First-principles data

vdW-DF-cx gives AsISn2 (R-3m, #166) (under 3 GPa pressure) a volume per atom of 28 Å3/atom.
PET-OMat-S (machine-learned potential) predicts that TiNbVN3 (Imm2) has a lowest optical phonon frequency at Γ (imaginary shown as negative) of -65.73 cm^-1.
DFT-r2SCAN gives ordered Si0.5Ge0.3Sn0.2 (R3m, #160) (uniaxially strained by +1.2% along [0001]) a volume per atom of 24 Å3/atom.
DFT-PBEsol predicts that TaW (Cmmm, #65) has a density of states N(E) averaged over approximately E_F ± 0.2 eV of 0.749 states/eV per atom and a mean Fermi speed of 6.410 10⁵ m/s.
DFT-r2SCAN gives NbO4Ru (I-4m2, #119) a volume per atom of 12 Å3/atom.
DFT (LDA) gives Ba2ZrNbO6 (Fm-3m) (remark: doubtful: it includes the strain energy of another functional's geometry) a heat of formation of -3.5 eV atom⁻¹.
DFT-PBE predicts that ordered Sn0.5Ge0.5O2 (Cmmm, #65) has a theoretical E_g of 1.0 eV.
HSE06@PBE gives a sheet of PtPdSe2S2 (+1.5% uniaxial strain along a shortest lattice vector, other dimensions held) a theoretical E_g of 2.1 eV.
PET-OMat-S (machine-learned potential) predicts that TaIrCoAl (P4mm) has a bulk modulus K of 215 GPa.
optB88-vdW predicts that Se (P3121) (+2% uniaxial strain along [0001]) has a theoretical E_g of 0.3 eV. Experimentally, unstrained Se (hexagonal (grey, metallic), P3121) has a band gap of 1.79 eV (300 K).
PET-OMat-S (machine-learned potential) gives MoSi8TiZr2 (P2, #3) (uniaxially strained by +2% along [100]) a volume per atom of 15 Å3/atom.
DFT-PBE gives Fe3CoPt4Ni4 (Pmm2) a heat of formation of -0.2 eV atom⁻¹.
DFT-HSE06 gives an atomically thin sheet of InSbSeTe2 (keeping the BiSbSeTe2 lattice) (remark: doubtful) an ionization potential (IP) of 5.0 eV.
DFT-PBEsol predicts that α-N4Si3 has a static dielectric constant ε_0 of 8. In experiments on N4Si3 (P31c), the static permittivity is 7.68 (α, CVD, at 35 GHz, density 3.15 g/cm3).
DFT (LDA) predicts that CdCl2-type Cl2Co has a bulk modulus K of 38 GPa. Experimentally, Cl2Co (R-3m) has a bulk modulus of 22.9 GPa.
PBE0 predicts that Al2AsGa3Sb4 (Imm2, #44) (strained +6.75% in shear between [100] and [001]) (remark: doubtful: the step to a band edge, which was taken from another method's bands, may not hold here) has a theoretical E_g of 1.2 eV.
DFT-PBEsol predicts that BiFe2O6Ti (R3, #146) (uniaxially strained by -1.5% along [0001]) (remark: not the ground state) has a cell length a of 5.317 Å, a lattice parameter c of 13.97 Å, a ρ_calc of 6.764 g cm⁻³, an average nearest-neighbor distance ⟨d_NN⟩ of 1.981 Å, a minimum first-shell coordination distance d_min of Fe of 1.948 Å and a maximum first-shell bond length around iron of 2.167 Å.
PET-OMat-S (machine-learned potential) predicts that LaIrSi3 (I4mm) (-1% biaxial strain in the (001) plane) has a volume per atom of 18 Å3/atom. Experiment gives unstrained LaIrSi3 (I4mm) a volume of 17.99 Å³/atom (diffraction).
DFT-PBE gives Ta6AsP5 (P-62m) (+1% uniaxial strain along [0001]) a theoretical E_g of 0.0 eV.
DFT-r2SCAN gives Hg6SeTe5 (Cmmm, #65) a heat of formation of -0.1 eV atom⁻¹.
PET-OMat-S (machine-learned potential) predicts that B2CoRu (I-4m2, #119) has a volume per atom of 9 Å3/atom.
PET-OMAD-S (machine-learned potential) predicts that SbNbTe4 (Cmmm) (remark: without LO-TO splitting) has a highest-frequency Γ mode without LO–TO splitting of 188 cm^-1.
DFT (LDA) gives In3GaN4 (Pm) (+3% shear strain between [001] and [010]) (remark: doubtful: the gap is so narrow that the bands may be crossed or inverted) a theoretical direct gap E_g,dir of 0.038 eV.
DFT-PBEsol predicts that CdHgS3Zn (P3m1, #156) (strained +2.25% in shear between [1-100] and [11-20]) has an average nearest-neighbor distance ⟨d_NN⟩ of 2.422 Å, a minimum first-shell coordination distance d_min of Cd of 2.494 Å and a maximum first-shell bond length around cadmium of 2.497 Å.
Stillinger-Weber (force field) predicts that Cd3HgSe2Te2 (P3m1, #156) has a lowest optical phonon frequency at Γ (imaginary shown as negative) of 34.14 cm^-1.
DFT-r2SCAN predicts that CoNi3Pd2 (Amm2, #38) (-3.6% biaxial strain parallel to (001)) has a density of states N(E) averaged over approximately E_F ± 0.2 eV of 0.961 states/eV per atom, a spin polarisation in the vicinity of the Fermi level of -67.20 % and a maximum site-projected spin moment of 2.086 μB.
PET-OMAD-S (machine-learned potential) predicts that rock-salt OZn (+4.5% biaxial strain parallel to (001)) has a strain energy of 19.92 meV/atom and a mean in-plane normal stress in the tension-positive convention of 6.665 GPa.
GW (G0W0@PBEsol) gives W3MoS8 (P-6m2) a theoretical E_g of 1.3 eV. In the lab, Mo0.25W0.75S2 (alloy, P63/mmc) shows a band gap of 2.27 eV (1 layer, 300 K, scanning tunnelling spectroscopy).
DFT-PBEsol predicts that Cl3K2Na (P-3m1, #164) (+1.5% biaxial strain parallel to (0001)) (remark: without LO-TO splitting) has a highest-frequency Γ mode without LO–TO splitting of 197 cm^-1.
DFT-PBE gives Sc2InAl2N5 (Immm) (remark: doubtful: it includes the strain energy of another functional's geometry) a heat of formation of -1.1 eV atom⁻¹.
DFT-PBE predicts that HfN3TiZr (P3m1, #156) (+0.75% biaxial strain parallel to (0001)) has a volume per atom of 11 Å3/atom.
HSE06@PBE gives BaO6PbSn2 (P4/mmm, #123) (strained +3.6% in shear between [100] and [001]) a theoretical direct gap E_g,dir of 3.558 eV.